First-principles data

At the PBEsol level, MnFe2Ga in I4/mmm (+2.25% biaxial strain in the (001) plane) (remark: doubtful) shows an energy relative to the unstrained cell of 11.55 meV/atom.

At the r2SCAN level, ordered Ge0.75Si0.25O2 in No. 12 shows a lattice constant a of 8.696 Å, a lattice constant b of 5.656 Å, a lattice constant c of 4.363 Å, a density of 5.788 g/cm³, a mean distance to the nearest neighbour of 1.823 Å and a β of the conventional cell of 90.18 °.

According to AM05, alpha-caesium lead iodide has a theoretical smallest direct gap of 1.464 eV.

At the LDA level, Si2Sn in No. 191 (remark: doubtful: it relaxed to a cell whose proportions differ from the given one's by over 8%) shows a density of states within about 0.2 eV of the Fermi level of 0.547 states/eV per atom, a mean Fermi velocity of 10.99 10⁵ m/s and an energy relative to the I41/amd structure of 164.5 meV/atom.

At the PBE level, GePb2 in No. 164 shows a formation energy of 0.27 eV/atom.

At the r2SCAN+D3(BJ) level, ordered In0.5Al0.5Sb in No. 115 (8 GPa) shows a volume of 28.0 Å³/atom.

At the PBE+U level, O5VW in No. 26 shows a density of states within about 0.4 eV of the Fermi level of 0.289 states/eV per atom.

According to HSE06@PBE, yttrium(III) oxide (Y2O3) in No. 114 (+2.4% biaxial strain in (110), no Poisson relaxation) has a theoretical band gap of 4.82 eV. Experiment gives unstrained Y2O3 (Ia-3) a band gap of 5.6 eV (approximate).

At the PBE level, ordered Zn0.25Hg0.75Te in No. 8 shows a volume of 35.2 Å³/atom.

According to r2SCAN, Cd2Mg3S3Se3Zn in No. 8 (-3% axial strain in the [010] direction) has a mean electron effective mass of 0.20 m_e.

At the MACE-MPA-0 (machine-learned potential) level, LiMgPtSn in No. 216 shows a volume of 17.1 Å³/atom. In the lab, LiMgPtSn (F-43m) shows a volume of 16.36 Å³/atom (diffraction).

According to PBEsol, AlN2Y in No. 141 (lattice parameters set to YScN2 values) has a mean distance to the nearest neighbour of 2.168 Å and a mean distance from the Al site to its 6 nearest neighbours of 2.272 Å.

According to PET-MAD-S 1.6 (machine-learned potential), Rb2SnI6 in Fm-3m (+1.2% biaxial strain in the (001) plane) has an energy relative to the unstrained cell of 0.278 meV/atom and a mean in-plane stress, positive in tension of 0.092 GPa.

At the PBE level, In2N5Sc2Y in No. 166 (under biaxial strain of -0.5% in the (0001) plane) shows a lattice constant a of 3.314 Å, a lattice constant c of 39.93 Å, a density of 6.274 g/cm³, a mean distance to the nearest neighbour of 2.318 Å, a shortest distance from N to its first shell of neighbours of 2.276 Å and a longest distance from N to its first shell of neighbours of 2.364 Å.

At the PBEsol level, calcium bromide chloride (CaBrCl) in No. 10 (under biaxial strain of +1.2% in the (001) plane) (remark: doubtful) shows a hole mass (harmonic mean over directions) of 1.972 m_e.

At the WC level, AgCu2In in No. 216 (remark: doubtful: it includes the strain energy of another functional's geometry) shows a formation energy of 0.05 eV/atom.

At the PBEsol level, AlBN2 in No. 115 (under biaxial strain of -0.5% in the (001) plane) shows an energy relative to the unstrained cell of 0.798 meV/atom and a mean in-plane stress, positive in tension of -2.500 GPa.

According to GFN1-xTB (tight binding), Mo2NbS8W in No. 156 (under biaxial strain of -1% in the (0001) plane) has a density of states within about 0.4 eV of the Fermi level of 0.233 states/eV per atom, an energy relative to the unstrained cell of 1.940 meV/atom and a mean in-plane stress, positive in tension of -1.963 GPa.

According to vdW-DF-cx, P2PbZn2 in No. 115 has a density of states within about 0.2 eV of the Fermi level of 0.447 states/eV per atom.

According to r2SCAN, α2-trititanium aluminide (remark: without LO-TO splitting) has a highest zone-center phonon frequency of 323 cm-1.

At the SCAN level, tin(IV) oxide (SnO2) in No. 87 (remark: doubtful: it includes the strain energy of another functional's geometry) shows a formation energy of -1.82 eV/atom. When SnO2 (tetragonal, P42/mnm) is measured, the formation enthalpy is -580.7 kJ/mol (298 K).

At the rVV10 level, As7B4In3 in No. 8 (2 GPa) shows a volume of 22.2 Å³/atom.

According to LDA, InGaSb2 in P3m1 (at 1 GPa) has a theoretical band gap of 0.00 eV. In experiments on Ga0.5In0.5Sb (alloy, F-43m) at ambient pressure, the band gap is 0.43 eV.

According to PBE, ordered ZnS0.75Te0.25 in No. 8 has a volume of 22.5 Å³/atom.

According to PBE, SnGe6Pb in Pm (+1% biaxial strain in the (100) plane) (remark: doubtful) has a density of states within about 0.2 eV of the Fermi level of 0.113 states/eV per atom.

At the PBE level, Ga16Ni7Ti6 in No. 225 (4.5 GPa) shows a density of states within about 0.4 eV of the Fermi level of 0.423 states/eV per atom.

According to RPBE, IrNbRu2 in No. 225 has a density of states within about 0.2 eV of the Fermi level of 2.121 states/eV per atom and a mean Fermi velocity of 2.239 10⁵ m/s.

According to PBEsol, SnTi2Zn in No. 47 (6 GPa) (remark: without LO-TO splitting) has a highest zone-center phonon frequency of 287 cm-1.

According to PBE, Ba2PbTiO6 in P4mm has a volume of 14.9 Å³/atom.

According to GLLB-SC, ClO4Tl in No. 216 (under biaxial strain of +3% in the (001) plane) has a mean electron effective mass of 0.92 m_e.

According to modified Tersoff (force field), lonsdaleite elemental silicon (+1.6% axial strain in the [0001] direction) has an energy relative to the unstrained cell of 3.000 meV/atom and a uniaxial stress, positive in tension of 2.996 GPa.

At the PET-MAD-S 1.6+D3(BJ) (machine-learned potential) level, CaP2Zn2 in No. 164 (-2% axial strain in the [0001] direction) shows a volume of 18.4 Å³/atom. In experiments on unstrained CaP2Zn2 (P-3m1), the volume is 19.31 Å³/atom (diffraction).